Calculated properties

We ran HSE06@PBE on InAlP2 (P-4m2) (at 2 GPa) and found that its calculated band gap is 2.22 eV. Measurements on In0.5Al0.5P (zincblende random alloy, F-43m) find a smallest direct gap of 2.6 eV (film, low-temperature optical absorption).
We ran BEEF-vdW on Co2Ni3Pt5Cu6 (P1) (P1 order with 62% unlike pairs) and found that its calculated band gap is 0.00 eV.
We ran DFT (PBEsol) on Sb4N6Se (Pnnm) and found that its calculated smallest direct gap is 0.310 eV.
We ran DFT (r2SCAN) on NaGaS$_2$ (I-42d) and found that its bulk modulus is 39 GPa.
We ran OFR2 on rock-salt ScN (Fm-3m) ((110)-plane biaxial strain: +0.75%) and found that its energy relative to the unstrained cell is 1.684 meV/atom and its mean in-plane stress, positive in tension is 3.635 GPa.
When VTe2 (Pnnm) (on the lattice of MnTe2) is calculated with DFT (PBEsol), the density of states within about 0.2 eV of the Fermi level is 0.915 states/eV per atom and the largest spin moment on one atom is 0.737 μB.
When Ba$_4$GeTeIBr (Imma) (Imma ordering, 100% unlike pairs) is calculated with DFT (PBEsol), the calculated band gap is 0.00 eV.
When CrPd2Ag (P4/mmm) (at 8 GPa) is calculated with DFT (PBEsol), the calculated band gap is 0.00 eV.
We ran r2SCAN+SOC on Cs$_2$InBr$_5$ (P4/mmm) and found that its mean electron effective mass is 0.53 electron masses.
We ran MACE-MPA-0 (machine-learned potential) on HfZr$_3$Co$_4$ (Pmmm) and found that its volume is 16.1 Å³ per atom.
We ran DFT (r2SCAN) on Sc$_4$Pt$_3$In (R-3m) and found that its density of states within about 0.2 eV of the Fermi level is 0.555 states/eV per atom, its shear modulus (Hill average) is 34.51 GPa, its Young's modulus (Hill average) is 94.82 GPa, its elastic constant C11 is 184.2 GPa, its elastic constant C12 is 109.4 GPa and its elastic constant C13 is 88.08 GPa.
When Nb (Fd-3m) is calculated with DFT (PBEsol), the transverse speed of sound in a polycrystal is 2.409 km/s and the elastic Debye temperature is 307.5 K. In experiments on Nb (Im-3m), the Debye temperature is 277 K (from elastic constants, T to 0 K). In experiments on Nb (bcc, Im-3m), the transverse speed of sound is 2100 m/s.